DFT results

CdGaAlSTeSe2 (P1) / LDA (remark: doubtful: it includes the strain energy of another functional's geometry) / energy of mixing from CdGaAlSSe3 and CdGaAlSTe3 in the P1 structure: 7.389 meV/atom
2H-tungsten(IV) selenide, +4.5% shear strain between [1-100] and [11-20] / GFN1-xTB (tight binding) / lowest optical phonon at the zone centre (negative if imaginary): 21.86 cm⁻¹
Zn3HgSSe2Te (Pmm2) / Stillinger-Weber (force field) / transverse speed of sound in a polycrystal: 2.244 km/s / elastic Debye temperature: 256.4 K
Mo2Al3 (C2/m) / HSE06 / elastic Debye temperature: 521.2 K
BZO (R-3c) / HSE06 (remark: doubtful) / computed band gap: 4.72 eV [observed: BaZrO3 (perovskite, Pm-3m): band gap = 5.0 eV (powder, optical spectroscopy)]
MoNi2Al (P4/mmm), +4.5% shear strain between [110] and [001] / r2SCAN / lowest optical phonon at the zone centre (negative if imaginary): 154.1 cm⁻¹
CsRbV2N4 (F-43m), +2% uniaxial strain along [110] / AM05 / energy relative to the unstrained cell: 2.432 meV/atom / uniaxial stress, positive in tension: 2.261 GPa
Cd2SSe (R3m), +3% biaxial strain in the (0001) plane / Stillinger-Weber (force field) / energy relative to the unstrained cell: 17.55 meV/atom / mean in-plane stress, positive in tension: 3.436 GPa